Compound & Space group & Theory & Result & expt. \\
\hline
UPd2Ge2 & #139 & r2SCAN & max. atomic moment 2.56 Bohr magnetons; net magnetization 0.00 T; absolute spin polarisation at the Fermi level 0.00 %; energy by which FM order is favored over the best competing order -55 meV per magnetic atom & ordered moment = 1.97 μB (powder, for U, 4.2 K, neutron diffraction) \\
LuCo2 & #194 & r2SCAN & max. atomic moment 1.68 Bohr magnetons; net magnetization 0.68 T; absolute spin polarisation at the Fermi level 44 %; energy by which FM order is favored over the best competing order 60 meV per magnetic atom & - \\
CuNbO3F & P-1 & r2SCAN & max. atomic moment 0.70 Bohr magnetons; net magnetization 0.00 T; energy by which FM order is favored over the best competing order -7 meV per magnetic atom & - \\
Li15Ba2Al2 & #166 & r²SCAN+rVV10 & max. atomic moment 0.17 Bohr magnetons; net magnetization 0.00 T; absolute spin polarisation at the Fermi level 0.00 %; energy by which FM order is favored over the best competing order -13 meV per magnetic atom & - \\